Calculated properties

Compound, Space group, System, Method, Remark, Atomic volume [Å³/atom], expt.
WPd7Pt, Imm2, -, r2SCAN, -, 15.0, -
tetragonal Sr2FeIr4Ge3, #115, +1.5% [110] uniaxial strain, r2SCAN, -, 18.7, -
rhombohedral PbZnTe2, #160, -2% equibiaxial strain in (0001), r2SCAN+D3(BJ), -, 33.7, -
Hg2Cd3Se4Te, Imm2, -1% biaxial strain in the (100) plane, Stillinger-Weber (force field), -, 28.6, -
tetragonal SrTaNO2, #99, -, HSE06, -, 13.4, -
monoclinic Ga4Al2N5P, #8, at 2 GPa, PBEsol, -, 12.2, -
orthorhombic ScPb2NbO6, #38, -, PBEsol, -, 13.7, -
ZrSiS4, I41/amd, at 1 GPa, MS-B86bl, -, 21.3, -
orthorhombic Ti3Ta2NbGe4, #38, +1% equibiaxial strain in (001), PET-MAD-S 1.6 (machine-learned potential), -, 16.3, -
Sr2Bi2O7, C2/m, -, r2SCAN, -, 19.5, -
rock-salt yttrium(III) nitride, #225, -0.5% equibiaxial strain in (111), WC, -, 14.2, unstrained YN (Fm-3m): volume 14.65 Å³/atom (diffraction)
monoclinic La2ScLuO6, #6, -, MACE-MPA-0 (machine-learned potential), -, 16.6, -
C3H3IO2, Cmce, at 0.5 GPa, r2SCAN+rVV10, -, 12.6, "C3H3IO2 (Cmce) at ambient pressure: volume 13.97 Å³/atom (213 K, diffraction)"
rhombohedral Po2As2Se, #166, -, rev-vdW-DF2, -, 27.9, -
Y3AlO6, R3, at 12 GPa, MACE-MPA-0 (machine-learned potential), -, 12.1, -
rhombohedral Ga7P4Sb3, #160, +0.75% equibiaxial strain in (11-20), r2SCAN, -, 24.0, -
cubic Sn2Ge, #225, -, rSCAN, -, 27.6, -
orthorhombic SiGeO4, #65, -, LDA, -, 8.5, -
monoclinic TaNb2Se6H3, #9, -, r2SCAN+D3(BJ), -, 16.8, -
Ga2Al2N3As, Cm, -, r2SCAN, -, 13.5, -
rhombohedral Sc2MnMoO6, #146, -, PET-OMat-S (machine-learned potential), -, 12.1, -
Cr8Ir, I4/mmm, -, PBEsol, -, 11.6, -
orthorhombic Ag5PO4F2, #38, -3% [100] uniaxial strain, SevenNet-l3i5+D3(BJ) (machine-learned potential), -, 13.9, -
orthorhombic Nb3HfO8, #47, -2% [100] uniaxial strain, r2SCAN, -, 11.9, -
CoNi4Cu3, P2/m, -1% biaxial strain in the (001) plane, EAM (force field), -, 11.1, -
cubic Rb3CoH6, #225, -, PET-OMat-S (machine-learned potential), -, 15.8, -
orthorhombic Pd4Ag5, #71, -, EAM (force field), -, 15.9, -
La2CoGa8, P4/mmm, -1% uniaxial strain along [100], PBEsol, -, 19.1, -
trigonal Sn5Ge3Pb4, #156, -, MACE-MPA-0 (machine-learned potential), -, 34.3, -
Mn3Sn2, Pnma, -2.25% biaxial strain in the (001) plane, HSE06, doubtful, 20.1, -
monoclinic Fe2Co2Pt5Au3, #8, -, PET-OMat-S (machine-learned potential), -, 15.0, -
monoclinic Bi2AsSe2, #12, at 2 GPa, rev-vdW-DF2, -, 26.5, -